DFT results

According to HSE06 hybrid DFT, Be24C9N4 in I4/m has a calculated lowest direct bandgap of 2.48 eV. At the HSE06 hybrid DFT level, Ag3 S4 Ta1 in I-42m shows a calculated lowest direct bandgap of 2.40 eV and a calculated electronic band gap Eg with SOC included of 2.02 eV. According to r2SCAN+U, Ga1 Ir1 O8 V2 in Cm has a calculated lowest direct bandgap of 0.57 eV. At the HSE06 hybrid DFT level, copper indium telluride in I-42d shows a calculated lowest direct bandgap of 0.97 eV and a calculated electronic band gap Eg with SOC included of 0.72 eV. Experimentally, CuInTe2 (I-42d) has a band gap of 0.95 eV and a band gap of 0.95 eV (chalcopyrite, 298 K). At the HSE06 hybrid DFT level, MgZn4Se5 in Imm2 shows a calculated lowest direct bandgap of 2.31 eV. According to HSE06 hybrid DFT, ordered Hg0.25Zn2.75Ga0.5Al0.5S4Cl in P-4 has a calculated lowest direct bandgap of 2.88 eV and a calculated electronic band gap Eg with SOC included of 2.88 eV. At the HSE06 hybrid DFT level, O9 Sb2 Zn4 in P-3c1 shows a calculated lowest direct bandgap of 3.42 eV, a calculated electronic band gap Eg with SOC included of 3.15 eV, a density of 6.55 g cm⁻³ and an energy above the lowest-energy combination of other phases of 50 meV/atom. At the HSE06 hybrid DFT level, Na1 Sb1 Se4 Zn1 in I-4 shows a calculated lowest direct bandgap of 2.41 eV.